Formula  Space group  experiment  Functional  Result
orthorhombic BaHfTe₃  Pnma  -  r2SCAN+rVV10  calculated least direct gap 0.23 eV
orthorhombic Li₅SiN₃  C222₁  -  DFT-HSE06  calculated least direct gap 4.74 eV
orthorhombic LaI₃  Cmcm  -  DFT-HSE06  calculated least direct gap 2.89 eV
orthorhombic La₂ScNbO₇  Imma  -  DFT-r2SCAN  calculated least direct gap 3.29 eV
cubic BaSnO₃  -  smallest direct gap = 3.57 eV (cubic perovskite, single crystal, 300 K, STEM-EELS)  DFT-HSE06  calculated least direct gap 2.95 eV
orthorhombic Sr₄N₂Se  Cmcm  -  DFT-HSE06  calculated least direct gap 1.45 eV
orthorhombic ordered Cs₀.₇₅Rb₀.₂₅Te  Pmc2₁  -  DFT-HSE06  calculated least direct gap 1.85 eV
monoclinic Hf₂SnO₆  P2₁/c  -  r2SCANh  calculated least direct gap 4.76 eV
tetragonal BaPb₂F₆  I4/mmm  -  DFT-r2SCAN  calculated least direct gap 5.14 eV
orthorhombic MgB₂C₂  Pnnm  -  DFT-HSE06  calculated least direct gap 2.60 eV; density 2.53 g/cm³; energy above competing phases 7 meV/atom
KCr2F5  P4/mmm  -  r2SCAN+U+rVV10  calculated least direct gap 2.64 eV
CsFeO2  Ima2  -  r2SCAN+U  calculated least direct gap 3.73 eV